When Bi substituting for Ge (site 2 of 3) in Nb2W2Ge3Si5 in Pmm2 (1 in 6) is calculated with WC (remark: doubtful: it includes the strain energy of another functional's geometry), the energy of substitution is 2.4 eV.

When the neutral lanthanum vacancy (V_La) (site 1 of 2) in La3Cu4Zn7 in C2/m (28-atom cell) is calculated with r²SCAN+SOC, the density of states N(E) averaged over approximately EF ± 0.4 eV is 0.505 states/eV per atom.

We ran rev-vdW-DF2 on the neutral hydrogen interstitial (H_i) in SnPtSSe3 in P3m1 (24-atom cell) and found that its density of states N(E) averaged over approximately EF ± 0.4 eV is 0.272 states/eV per atom.

When the (110) surface of Mn2FeSn in F-43m (8.4 Å film) is calculated with PET-OMat-S (machine-learned potential), the γ_surf is 1.3 J m⁻².

We ran HISS on a (11-20)-oriented HfTaCN surface in R-3m (6.3 Å film) and found that its workfunction is 3.5 eV.

When Ag3Cu3P2S8 in P1 is calculated with r²SCAN+rVV10, the calculated largest Eg near the Fermi energy is 1.431 eV and the calculated energy gap between occupied and unoccupied states is 1.431 eV. Experimentally, Ag1.5Cu1.5PS4 (alloy, Pmn21) has a band gap of 2.37 eV (diffuse reflectance).

We ran TASK on a (11-20)-oriented CdInSbSe surface in R3m (9.0 Å film) and found that its E_vac − E_CBM is 3.2 eV.

When Au6Ag5Ge in Immm is calculated with r²SCAN, the mean atomic volume is 17 A^3/atom.

We ran GGA-PBEsol on Pd6Cu2Ge in C2/m and found that its density of states N(E) averaged over approximately EF ± 0.2 eV is 0.482 states/eV per atom, its Hill shear modulus is 57.32 GPa, its Young's modulus (Voigt–Reuss–Hill average) is 155.9 GPa, its Hill-averaged Poisson ratio is 0.360, its aggregate compressional wave velocity VP is 4.850 km s⁻¹ and its transverse wave speed cT in a polycrystalline solid is 2.266 km s⁻¹.

We ran HSE on SrSn2Se3 in P-3m1 and found that its effective mass of electrons is 0.19 mₑ.

When the neutral iridium vacancy (V_Ir) in IrPt3Ge4 in Pm (32-atom cell) is calculated with GGA-PBEsol, the density of states N(E) averaged over approximately EF ± 0.4 eV is 0.265 states/eV per atom.

When a (10-10)-oriented LaScPd2Ga2 surface in P-3m1 (11.5 Å film) is calculated with PET-MAD-S 1.6 (machine-learned potential), the γ_surf is 1.5 J m⁻².

When a (110)-oriented NbPt2 surface in I4/mmm (9.6 Å film) is calculated with HSE, the density of states N(E) averaged over approximately EF ± 0.2 eV is 0.430 states/eV per atom.

We ran PET-OMat-S+D3(BJ) (machine-learned potential) on ordered HgSe0.2Te0.8 in I-4 and found that its elastic modulus C44 is 20.11 GPa, its ω_max(Γ) of the simulation cell is 156.7 cm-1, its Hill-averaged Poisson ratio is 0.349, its aggregate compressional wave velocity VP is 2.716 km s⁻¹, its transverse wave speed cT in a polycrystalline solid is 1.309 km s⁻¹ and its elastic-constant Debye temperature TD is 135.2 K.

We ran GGA-PBEsol on Mn2Fe2PdNi3 in P4/mmm and found that its elastic modulus C13 is 166.7 GPa, its elastic modulus C33 is 260.3 GPa, its elastic modulus C44 is 121.0 GPa, its largest local spin magnetic moment μ_spin is 3.298 μ_B, its Hill-averaged Poisson ratio is 0.304 and its aggregate compressional wave velocity VP is 5.661 km s⁻¹.

We ran MACE-MPA-0 (machine-learned potential) on GaNbO4 in P2/c and found that its mean atomic volume is 11 A^3/atom. In experiments on GaNbO4 (C2), the volume is 12.59 Å³/atom (diffraction).

We ran r²SCAN+D3(BJ)-ATM on substitutional boron on the carbon site (B_C) in calcite calcium carbonate (1 in 8) and found that its net μ_spin per cell is 1 μ_B and its largest local spin magnetic moment μ_spin is 0.231 μ_B.

We ran MACE-MPA-0 (machine-learned potential) on substitutional sulfur on the antimony site (S_Sb) (8-fold site) in BaSnZnSb2 in Cc (1 in 12) and found that its energy of substitution is -0.9 eV.

When substitutional germanium on the aluminum site (Ge_Al) in LaAg3Al in I4mm (1 in 5) is calculated with BEEF-vdW, the density of states N(E) averaged over approximately EF ± 0.4 eV is 0.673 states/eV per atom.

When substitutional selenium on the arsenic site (Se_As) in a sheet of AsP3 (1 in 12) is calculated with GGA-PBEsol, the energy of substitution is 0.8 eV.

We ran HSE on BaAu2O2 in I41/amd and found that its calculated largest Eg near the Fermi energy is 2.664 eV and its calculated energy gap between occupied and unoccupied states is 2.664 eV.

We ran HISS on the (010) surface of Sr2OTe in Cmcm (14.6 Å film) and found that its calculated energy gap is 1.6 eV.

We ran GGA-PBEsol on the neutral magnesium vacancy (V_Mg) (site 1 of 2) in Mg2Zn6S7Se in Cm (32-atom cell, from the pure elements) (remark: doubtful) and found that its formation enthalpy is 5.4 eV.

When CrSbSe in P213 is calculated with PET-OMat-S (machine-learned potential) (remark: without LO-TO splitting), the highest-frequency Γ mode without LO–TO splitting is 231 cm-1.